DFT results

In4Se3 (space group Pnnm) was studied in revTPSS, where its volume equals 27 Å³/atom.
Within hybrid DFT (HSE06), Heusler Pd2LiGe (space group Fm-3m) is found to have a volume of 14 Å³/atom.
rock-salt strontium telluride was studied in DFT (r2SCAN), where its volume equals 38 Å³/atom.
Within DFT (PBEsol), Pb2Pd (space group I4/mcm) is found to have a volume of 23 Å³/atom. As measured, it has a volume of 22.95 Å³/atom (diffraction).
Within DFT (PBE), TmPt3 (space group Pm-3m) is found to have a volume of 17 Å³/atom. When it is measured, the volume is 16.48 Å³/atom (diffraction).
Mo3Fe2O8 (space group P63mc) was studied in BEEF-vdW, where its volume equals 11 Å³/atom. Experiment gives it a volume of 11.16 Å³/atom (diffraction).
Li2EuGeS4 (space group I-42m) was studied in rev-vdW-DF2, where its volume equals 20 Å³/atom.
zinc-blende ZnS (space group F-43m) was studied in PET-OMat (a learned potential that was trained on PBE), at its own relaxed structure and not DFT's, where its volume equals 20 Å³/atom. As measured, it has a volume of 19.78 Å³/atom (diffraction).
fcc palladium was studied in r2SCAN, at 300 K with vibrations, where its volume equals 15 Å³/atom. As measured, it has a volume of 14.71 Å³/atom (diffraction).
In2Na2GeS6 (space group Cc) was studied in BLYP, where its volume equals 28 Å³/atom. When it is measured, the volume is 25.07 Å³/atom (293 K, diffraction).
Cs5P5Se12 (space group P-4) was studied in hybrid DFT (HSE06), where its volume equals 36 Å³/atom. When it is measured, the volume is 33.46 Å³/atom (292 K, diffraction).
Within BEEF-vdW, L12 Pd3Fe (space group Pm-3m) is found to have a volume of 15 Å³/atom.
Within PBE+D3, Pt5Se4 (space group P21/c) is found to have a volume of 19 Å³/atom. In the lab, it shows a volume of 18.35 Å³/atom (diffraction).
Within r2SCAN+rVV10, magnesite (MgCO3) (space group R-3c) is found to have a volume of 9 Å³/atom. When MgCO3 (R-3c) is measured, the volume is 9.32 Å³/atom (diffraction).
orthorhombic chrome carbide was studied in RPBE, where its volume equals 9 Å³/atom. Experimentally, it has a volume of 8.98 Å³/atom (diffraction).
EuF2 (space group Fm-3m) was studied in B3LYP, where its volume equals 17 Å³/atom. Measurements on it find a volume of 16.23 Å³/atom (diffraction).